Calculated properties

NbW₂MoS₈ (P3m1), tungsten-site indium (site 1 of 2), 1/6 substitution; GFN1-xTB (tight binding) (remark: doubtful: it relaxed to a cell whose proportions differ from the given one's by over 8%); mean density of states in a window of roughly ±0.4 eV centred on EF 0.375 states/eV per atom
In₂GaAs₃ (Cm); PBEsol; unit-cell parameter a 7.291 Å; length of lattice vector b 12.62 Å; length of lattice vector c 4.196 Å; D_calc 5.515 g/cc; mean nearest-neighbour distance 2.521 Å; average nearest-neighbor distance around Ga (CN = 4) 2.483 Å
TaNb₂C₃ (I4/mmm), (001) slab, 6.7 Å thick; PW91; mean density of states in a window of roughly ±0.2 eV centred on EF 0.387 states/eV per atom
BiSbTe₃ (Cm), 2D sheet, 2 layers thick; PBEsol+D3; CBM depth below vacuum 4.23 eV
ordered W₀.₅Mo₀.₅Ge₀.₅Si₁.₅ (P4mm); PBEsol; unit-cell parameter a 3.227 Å; length of lattice vector c 7.921 Å; D_calc 8.792 g/cc; mean nearest-neighbour distance 2.596 Å; minimum distance between any two atoms 2.563 Å
GaAlNP (Pmm2), -0.5% biaxial strain in the (001) plane, {001} in the parent tetragonal cell; PBE; unit-cell parameter a 3.492 Å; length of lattice vector b 3.555 Å; length of lattice vector c 4.974 Å
SnGeSiN₄ (Pm), nitrogen-site carbon (site 8 of 8), 12.5% C-doped; vdW-DF-cx; net spin magnetisation per cell 1 μB; maximum local spin moment 0.569 μB
LiTa2S4 (P-3m1), sheet, 1 layer; PBE+D3(BJ); energy of cleavage 0.62 J m-2
C54 TiGe2 (Fddd); r2SCAN; mean density of states in a window of roughly ±0.4 eV centred on EF 0.329 states/eV per atom
6H-SiC, carbon-site phosphorus (site 1 of 3), 1/24 substitution; PBE0; calculated largest spacing between adjacent energy levels near the Fermi level 2.014 eV; calculated gap between the highest occupied and lowest unoccupied levels 0.000 eV [experiment: undoped SiC (6H, P63mc): band gap 3.03 eV (0 K, indirect)]
NaNO₂ (Imm2), (010) slab, 10.8 Å thick; BLYP; ionization potential 5.91 eV
PdCoPt3Ni3 (P-4m2); r2SCAN; mean density of states in a window of roughly ±0.4 eV centred on EF 0.948 states/eV per atom; spin polarization near EF -59.03 %; maximum local spin moment 2.191 μB
MoN (P6₃/mmc), (112̄0) slab, 7.1 Å thick; PBE; vacuum work function 4.00 eV [experiment: MoN (phase not stated): work function 5.33 eV (capacitor top electrode material)]
RuIr₅ (C2/m), (100) slab, 8.8 Å thick; r2SCAN (remark: doubtful: it includes the strain energy of another functional's geometry); γ_surf 2.50 J m-2
Ga₂Al₂N₃P (Pmm2), neutral aluminum vacancy (next to 2 N), supercell size: 32 atoms, reference: pure elements; LDA; energy of formation 3.13 eV
AlCu (P6̄m2), (112̄0) slab, 13.8 Å thick; PBE; mean density of states in a window of roughly ±0.2 eV centred on EF 0.249 states/eV per atom
ordered BiSbSe₀.₅Te₂.₅, neutral tellurium vacancy (next to 2 Bi and 1 Sb) in a sheet, 20-atom supercell; PBEsol; vertical distance between the top and bottom atoms 7.410 Å; mean radial shift ⟨Δr⟩ of the defect's first neighbours (negative if inward) -0.083 Å; displacement d_max of the most displaced host atom 0.164 Å
rock-salt NaH; PBEsol; B0 24 GPa [experiment: bulk modulus 19.4 GPa (powder, high-pressure X-ray diffraction)]
Ge4S2SeTe, neutral Ge-on-Te antisite in a sheet, 32-atom cell, from the pure elements; WC (remark: doubtful: it includes the strain energy of another functional's geometry); energy of formation 1.68 eV
tetragonal LaOCl (P4/nmm), (100) surface, 8.3 Å film; r2SCAN; calculated direct band gap 4.952 eV
TaW (Cmmm), (100) slab, 14.4 Å thick; PET-OMat-S (machine-learned potential); γ_surf 3.29 J m-2
2H-PbI₂ (P3̄m1), neutral iodine vacancy, -3% biaxial (0001) strain, 27-atom supercell, Pb-rich conditions; rev-vdW-DF2 (remark: doubtful); energy of formation 1.17 eV
orthorhombic PtGe; PBE; cell volume per atom 16.9 A^3/atom [experiment: volume 16.14 Å³/atom (diffraction)]
TiMoSi₄ (P2/c), (001) slab, 5.9 Å thick; r2SCAN (remark: doubtful: it includes the strain energy of another functional's geometry); γ_surf 1.93 J m-2
rock-salt CaO (Fm-3m), (001) surface, 19.4 Å film; LDA; ionization potential 4.39 eV
ordered W₀.₅Mo₀.₅Si₂ (C2/m), (100) slab, 3.9 Å thick; PBEsol; mean nearest-neighbour distance 2.495 Å; extent of the slab's atomic coordinates along the surface normal 2.455 Å; minimum distance between any two atoms 2.456 Å
ordered AlSe₀.₅S₀.₅, aluminum-site cadmium (next to 1 Al and 3 S) in a sheet, 12.5% Cd-doped; LDA (remark: doubtful); net spin magnetisation per cell 0.125 μB; maximum local spin moment 0.034 μB
ordered Sn₀.₆Ge₀.₄ (P4/mbm), (100) slab, 4.0 Å thick; PBE; vacuum work function 4.45 eV
InGaAlP₃ (P3m1), (112̄0) slab, 7.9 Å thick; PBE; calculated energy band gap 1.38 eV
TiPt₃SSe₇ (Pm), neutral platinum vacancy (next to 2 S and 4 Se), 24-atom supercell; PBE+D3(BJ); mean density of states in a window of roughly ±0.4 eV centred on EF 0.357 states/eV per atom
ordered Hf₀.₅Zr₀.₅PCl (Pm), 2D sheet, 2 layers thick; HSE06@PBE (remark: doubtful); ionization potential 7.00 eV
Hf₂Zr₂NbN₅ (R3m), zirconium-site titanium (site 2 of 2), 16.7% Ti-doped; PBE; mean density of states in a window of roughly ±0.4 eV centred on EF 0.357 states/eV per atom